Simulation summary

According to HSE06 hybrid DFT, HgMn4STe4 in R3m (remark: not the ground state) has a heat of formation of -0.67 eV atom⁻¹.
At the r2SCAN meta-GGA level, Cu4AuRh in F-43m shows a bulk resistivity at room temperature of 7.0 uOhm cm.
At the PBEsol+D3(BJ)-ATM level, Ba2SrCaTe4 in Cmmm shows a bulk modulus B_0 of 38 GPa.
At the DFT (PBEsol) level, Ga3Mg5Sr2 in Amm2 shows a density of states within about 0.4 eV of the Fermi energy of 0.529 states/eV per atom and a max. Γ phonon freq. (computed cell) of 275.0 cm-1.
At the r2SCAN+SOC level, TlYGeI6 in P312 shows a heat of formation of -1.12 eV atom⁻¹.
At the r2SCAN meta-GGA level, Mg2AuAg in P4/mmm shows a density of states within about 0.2 eV of the Fermi energy of 0.267 states/eV per atom, a Fermi velocity averaged over the Fermi surface of 12.42 10⁵ m/s, an intraband plasma frequency ω_p (isotropic average) of 8.335 eV, a Drude plasma energy ħω_p along the c axis of 8.309 eV, an orientation-averaged ρλ product of 9.544 10⁻¹⁶ Ω m² and an in-plane ρλ product of 9.619 10⁻¹⁶ Ω m².
At the B3PW91 level, HfNI in P4/nmm (on the lattice of ThNI) shows a calculated band gap E_g of 2.20 eV.
At the HSE06 hybrid DFT level, AlCuPtRu in Pmmm shows a calculated band gap E_g of 0.00 eV.
According to PET-OMAD-S (machine-learned potential), Al3Ag in Pmmn has a mean atomic volume of 16.2 Å³ per atom.
At the GFN1-xTB (tight binding) level, Ga6P2As3Sb in P-4m2 (biaxially strained by +1% in the (001) plane) shows a strain-induced change in total energy of 1.305 meV atom⁻¹ and a mean in-plane stress (negative in compression) of 0.848 GPa.
At the DFT (PBEsol) level, RuTi2 in I4/mmm shows a C13 of 111.8 GPa, a C33 of 283.0 GPa, a C44 of 85.05 GPa, a Poisson's ratio (Voigt–Reuss–Hill average) of 0.285, a polycrystalline longitudinal elastic wave velocity v_l of 6.348 km/s and an aggregate shear-wave velocity V_S of 3.479 km/s.
According to LDA+U, MnO in Cmc21 (biaxially strained by -3% in the (001) plane) has a mean atomic volume of 12.4 Å³ per atom. When unstrained MnO (Fm-3m) is measured, the volume is 10.98 Å³/atom (diffraction).
At the r2SCAN meta-GGA level, La2LuSnN in P4/mmm shows a mean atomic volume of 24.9 Å³ per atom.
According to r2SCAN+rVV10, In2CdF4 in I4/mmm (+3.6% biaxial strain in the (001) plane, other dimensions held) has a strain-induced change in total energy of 16.10 meV atom⁻¹ and a mean in-plane stress (negative in compression) of 4.086 GPa.
At the HISS level, SrCa2LaNi in P4/mmm shows a calculated band gap E_g of 0.00 eV.
At the DFT (PBEsol) level, TaScSrBaO6 in Cm (remark: doubtful) shows a harmonic average of the effective mass of holes over crystal directions of 1.968 m₀.